Simulation summary

## SiGe (R-3m, rhombohedral), -1.5% biaxial strain parallel to (11-20), zero out-of-plane strain
PBE0@PBE results
calculated band gap E_g: 1.43 eV
measured: Si0.5Ge0.5 (alloy, amorphous): optical gap 1.43 eV (film, hydrogenated a-Si,Ge:H, about 50 at.% Ge, magnetron sputtered, Tauc plot)

## Ca4CI4 (I4/mmm)
r²SCAN+D3(BJ) results
calculated band gap E_g: 0.31 eV

## Na6PBi (P-6m2, hexagonal), (0001) in-plane biaxial strain of +1.5%
PBEsol0 results
calculated band gap E_g: 0.96 eV

## beta-quartz germanium oxide
HSE03 results
calculated band gap E_g: 4.89 eV
measured: GeO2 (rutile, P42/mnm): optical gap 5.35 eV (direct-allowed transition)

## Sn2S3Se (Imm2), -2.4% uniaxial strain along [100]
HSE06@PBE results
calculated band gap E_g: 1.22 eV

## HfPtS4 (P2/m), -2% biaxial strain in the (100) plane
PBE0@PBE results
calculated band gap E_g: 1.81 eV

## tricesium hexafluoroaluminate (Cs3AlF6) (Fm-3m, cubic)
HSE06 hybrid DFT results
calculated band gap E_g: 8.29 eV

## cubic perovskite BZO
PBE0@PBE results
calculated band gap E_g: 5.69 eV
measured: band gap 5.3 eV (cubic perovskite)

## Sn5Cd3O8 (Cm, monoclinic), fixed Sn5Ge3O8 cell
HSE06 hybrid DFT results
calculated band gap E_g: 0.00 eV

## W2MoVS8 (Pmm2, orthorhombic), +1% uniaxial strain parallel to [001]
GFN1-xTB (tight binding) results
calculated band gap E_g: 0.00 eV

## rock-salt indium(III) nitride (Fm-3m, cubic)
HSE06 hybrid DFT results
calculated band gap E_g: 0.98 eV
measured: InN (P63mc): band gap 0.7 eV (300 K, direct)

## TiTaRuCo5 (Pmm2, orthorhombic)
LAK results
calculated band gap E_g: 0.00 eV

## In2Ga2AsBi3 (Imm2, orthorhombic), pressurized to 0.5 GPa
TPSS results
calculated band gap E_g: 0.00 eV

## lanthanum copper oxysulfide (LaCuOS) (P4/nmm, tetragonal), (110) in-plane biaxial strain of +1.5%
PBE+U results
calculated band gap E_g: 2.08 eV
measured: unstrained LaCuOS (P4/nmm): band gap 3.1 eV

## LaPb2TaO6 (R3), R3 order with 59% unlike pairs
GGA-PBE results
calculated band gap E_g: 2.36 eV

## Hf2AuCuSi4 (P-4m2, tetragonal), +1.6% biaxial strain parallel to (110), zero out-of-plane strain
GGA-PBEsol results
calculated band gap E_g: 0.00 eV

## ZnHgSSe (P3m1, trigonal), pressurized to 1 GPa
HSE06@PBE results
calculated band gap E_g: 1.23 eV

## W3MoS4Se4 (Pm, monoclinic), -1.5% uniaxial strain parallel to [010]
PBE+D3(BJ) results
calculated band gap E_g: 0.76 eV

## YSc2GaN4 (I-4m2)
HSEsol results
calculated band gap E_g: 1.65 eV

## AuAlAsI (R3m, rhombohedral), (0001) in-plane biaxial strain of +1.6%
HSE06@PBE results
calculated band gap E_g: 1.62 eV

## MgCdS2 (R3m, rhombohedral), +3% biaxial strain parallel to (10-10), zero out-of-plane strain
HSE06@PBE results
calculated band gap E_g: 2.62 eV

## Pb2LaPS6 (C2/m)
GGA-PBEsol results
calculated band gap E_g: 0.00 eV

## stishovite (silicon dioxide), sheared by +3.6% between the [001] and [100] axes
HSE06@PBE results
calculated band gap E_g: 7.13 eV
measured: unstrained SiO2 (P42/mnm): optical gap 8.75 eV (single crystal, 290 K, optical absorption threshold)

## NbWMo2Se8 (P-6m2), -0.75% uniaxial strain along [1-100]
DFT-LDA results
calculated band gap E_g: 0.00 eV

## Ba2SnTiO6 (P4mm), +3% shear strain between [001] and [100]
HSE03 results
calculated band gap E_g: 3.78 eV

## SnGe3O7 (C2)
vdW-DF-cx results
calculated band gap E_g: 1.41 eV

## AlBN2 (Pm, monoclinic), (001) in-plane biaxial strain of +1.2%
HSE06@PBE results
calculated band gap E_g: 2.80 eV

## Zn2SO4 (P2/c, monoclinic), +1.5% biaxial strain parallel to (001), zero out-of-plane strain
PBE0@PBE results
calculated band gap E_g: 4.22 eV

## 2H-copper(I) aluminate (P6_3/mmc, hexagonal), +2.4% biaxial strain parallel to (0001), zero out-of-plane strain
GW (G0W0@PBE) results
calculated band gap E_g: 3.07 eV

## SnGeSiSe6 (P2, monoclinic)
HSE06@PBE results
calculated band gap E_g: 1.05 eV

## InGa2AlO6 (Cm, monoclinic), (010) in-plane biaxial strain of -0.75%
GGA-PBEsol results
calculated band gap E_g: 1.98 eV

## Sn2ZrTiO6 (P4mm)
GGA-PBEsol results
calculated band gap E_g: 1.42 eV